Simulation summary

formula  symmetry  case  lab value  method  remark  result
orthorhombic strontium yttrium silver selenide (SrYAgSe3)  Cmcm  -  -  r2SCAN  without LO-TO splitting  top optical phonon 191 cm⁻¹
γ′-Ni3Al  Pm-3m  -  -  OFR2  -  volume 10.9 Å³ per atom
monoclinic magnesium cadmium mercury selenide (Mg3CdHg2Se6)  C2/m  -  -  DSH  -  computed smallest direct gap 2.546 eV
tetragonal LaGe2NbO8  I-4m2  -  -  r2SCAN  -  energy of formation -2.42 eV per atom
cubic indium palladium bismuth antimonide (In4Pd4BiSb3)  P-43m  -  -  HSE06  -  density of states within about 0.4 eV of the Fermi level 0.353 states/eV per atom
tetragonal PbCs2Cl2At2  I4/mmm  -  -  B3LYP  -  computed smallest direct gap 3.518 eV
rhombohedral cadmium hafnate  R-3  on the lattice of MgHfO3  -  PBEsol  -  lowest optical phonon at the zone centre (negative if imaginary) 113.5 cm⁻¹; mean electronic relative permittivity 4.759; long-wavelength refractive index (mean over directions) 2.181; birefringence (extraordinary less ordinary index) -0.109
cubic BZO  -  -  smallest direct gap = 4.86 eV (cubic perovskite, UV-visible transmittance)  GW (G₀W₀@HSE06)  -  computed smallest direct gap 5.461 eV
orthorhombic indium tin fluoride (InSnF5)  Immm  +0.75% biaxial strain in the (001) plane  -  r2SCAN+SOC  -  volume 20.8 Å³ per atom
orthorhombic AlAuSeS  Pma2  -  -  optB88-vdW  -  mean electron mass 0.49 electron masses
rhombohedral niobium vanadium sulfide (NbV2S3)  R32  -  -  HSE06  -  computed band gap 0.00 eV
cubic cobalt aluminum silicide (Co2AlSi)  Fm-3m  -  -  r2SCAN  -  lowest optical phonon at the zone centre (negative if imaginary) 252.3 cm⁻¹
monoclinic HgAg2GeS2Se2  C2  -  -  MACE-MPA-0 (machine-learned potential)  -  bulk modulus 44 GPa
Sc2HfMn  P4/mmm  -  -  r2SCAN  doubtful: it relaxed to a cell whose proportions differ from the given one's by over 8%  lowest optical phonon at the zone centre (negative if imaginary) 69.01 cm⁻¹
cubic lutetium indium oxide (Lu6In2O)  Fm-3m  -  -  vdW-DF2  -  energy of formation -0.78 eV per atom
chalcopyrite magnesium germanium phosphide  -  +1% biaxial strain in the (100) plane  -  PBEsol  -  lowest optical phonon at the zone centre (negative if imaginary) 99.54 cm⁻¹
CaLa2TiO6  R-3  -  -  HSE06  -  computed band gap 4.97 eV
tetragonal HfTiCu intermetallic  I4mm  -  -  HSE06  -  elastic Debye temperature 324.1 K
tetragonal copper zinc bromide (Cu2ZnBr4)  P-42m  -  -  PBEsol  -  energy of formation -0.63 eV per atom
NaK2Rb2F5  C2/m  -  -  AM05  doubtful: it includes the strain energy of another functional's geometry  energy of formation -2.60 eV per atom
tetragonal CdAgAsS4  I-4  -  -  revPBE0  -  computed band gap 3.26 eV
cubic Li3Ga intermetallic  Fm-3m  -  -  HSE12s  without LO-TO splitting  top optical phonon 381 cm⁻¹
tetragonal ordered Mg0.5Zn0.5O  P-4m2  -  -  PBEsol  -  elastic constant C33 148.2 GPa; elastic constant C44 70.45 GPa; Poisson's ratio (Hill average) 0.356; longitudinal speed of sound in a polycrystal 6.661 km/s; transverse speed of sound in a polycrystal 3.152 km/s; elastic Debye temperature 463.2 K
tetragonal indium titanium aluminum antimonide (InTiAl2Sb4)  I-4  -  -  r2SCAN  -  density 4.631 g/cm³; mean distance to the nearest neighbour 2.706 Å; lattice constant a 6.392 Å; lattice constant c 12.35 Å; mean distance from the Ti site to its 4 nearest neighbours 2.745 Å
B2BrI5  Pm  at 8 GPa  -  r2SCAN+rVV10  -  computed band gap 1.92 eV
orthorhombic PbHgCu2S2Te2  Fmm2  -  -  PBEsol  -  volume 25.8 Å³ per atom
trigonal cesium tantalum bismuth oxide (Cs3Ta2BiO9)  P-3m1  -  -  PBEsol  doubtful  hole mass (harmonic mean over directions) 1.364 m_e
cubic rubidium vanadium chloride (RbVCl6)  F-43m  -  -  MS2  -  computed band gap 1.23 eV
monoclinic SnGe2SiO8  C2/m  -  -  r2SCAN  -  energy of formation -2.08 eV per atom
tetragonal Co4PtAl5 intermetallic  P4/mmm  -  -  MACE-MPA-0 (machine-learned potential)  -  lowest optical phonon at the zone centre (negative if imaginary) 67.13 cm⁻¹
tetragonal cesium silver fluoride (Cs2AgF5)  P4/mmm  -  -  LDA  -  shear modulus (Hill average) 13.30 GPa; Young's modulus (Hill average) 34.40 GPa; elastic constant C11 42.73 GPa; elastic constant C12 8.55 GPa; elastic constant C13 23.71 GPa; elastic constant C33 72.35 GPa
monoclinic gallium tantalate  C2/m  on the lattice of InTaO4  -  G0W0+BSE  -  binding energy of the lowest direct exciton 0.623 eV; energy of the lowest bright exciton 4.931 eV; refractive index at 589 nm with excitons 2.115